Within HSE06, BiSnHf<sub>2</sub>Sb<sub>2</sub> in Cm is found to have a volume of 24 Å³/atom.
TaHfN<sub>2</sub> in P6<sub>3</sub>/mmc was studied in optPBE-vdW, where its volume equals 11 Å³/atom.
ordered Si<sub>0.5</sub>Sn<sub>0.5</sub> in P6<sub>3</sub>mc was studied in LDA, where its volume equals 26 Å³/atom.
Within r2SCAN, AuZrMgLi in F-43m is found to have a volume of 18 Å³/atom.
Ti<sub>3</sub>S<sub>5</sub>Se in P3m1 was studied in r2SCAN+D3(BJ), where its volume equals 20 Å³/atom.
Within r2SCAN+SOC, NaPS<sub>3</sub> in Immm is found to have a volume of 25 Å³/atom.
Within rev-vdW-DF2, VRh3 in Pm-3m (-1.5% uniaxial strain along [111]) is found to have a volume of 13 Å³/atom. Experimentally, unstrained VRh3 (Pm-3m) has a volume of 13.55 Å³/atom (diffraction).
Rb2KTlCl4 in P2/m was studied in r2SCAN, where its volume equals 34 Å³/atom.
ZnMoV<sub>2</sub> in P4/nmm was studied in r2SCAN+D3(BJ), where its volume equals 14 Å³/atom.
Within HSE06, Nb2Ru in Fmmm is found to have a volume of 16 Å³/atom.
Within r2SCAN, inverse perovskite Er3InN is found to have a volume of 22 Å³/atom. When Er3InN (Pm-3m) is measured, the volume is 21.25 Å³/atom (diffraction).
Within MACE-MPA-0 (machine-learned potential), NbLaMg<sub>2</sub>O<sub>6</sub> in R3 is found to have a volume of 13 Å³/atom.
Within TM, Ag<sub>3</sub>ScAs<sub>2</sub>O<sub>8</sub> in C2/m (+3% axial strain in the [010] direction) is found to have a volume of 14 Å³/atom.
Al<sub>2</sub>Rh<sub>3</sub>Mo in P4/mmm was studied in PBEsol, where its volume equals 13 Å³/atom.
Within SevenNet-0 (machine-learned potential), Ga<sub>2</sub>Al<sub>2</sub>P<sub>3</sub>Bi in P3m1 is found to have a volume of 23 Å³/atom.
Pt<sub>7</sub>Hf in Fm-3m was studied in HSE06, where its volume equals 16 Å³/atom.